1. NiSe in F-43m: DFT (PBEsol) bulk modulus 104 GPa
2. BaCd2Sb2 in P-3m1, #164: CHGNet 0.3.0 (machine-learned potential) bulk modulus 15 GPa
3. zinc-blende GaAs: LAK bulk modulus 67 GPa; vs experiment: bulk modulus = 74.8 GPa
4. Mg3PAs in Pmm2, #25: PET-OMat-S (machine-learned potential) bulk modulus 48 GPa
5. La in Fm-3m, #225, pressurized to 8 GPa: MACE-MPA-0 (machine-learned potential) bulk modulus 66 GPa; vs experiment: La (P63/mmc) at ambient pressure: bulk modulus = 24.617 GPa (298 K, isothermal)
6. NbWAl10 in P312, #149: MACE-MPA-0 (machine-learned potential) bulk modulus 143 GPa
7. Mg2Pd3O8 in P63mc: PET-OMAD-S (machine-learned potential) bulk modulus 131 GPa
8. Co7Cu3 in P3m1: EAM (force field) bulk modulus 159 GPa
9. RbNiF3 in Pm-3m: CHGNet 0.3.0 (machine-learned potential) bulk modulus 68 GPa
10. LiZrNbAu in Pmm2, #25: DFT (PBE) bulk modulus 107 GPa
11. Hf4Sn2CN in P-3m1, #164: PET-OMat-S (machine-learned potential) bulk modulus 144 GPa
12. Pt4SiHf3 in Pm: PET-MAD-S 1.6 (machine-learned potential) bulk modulus 164 GPa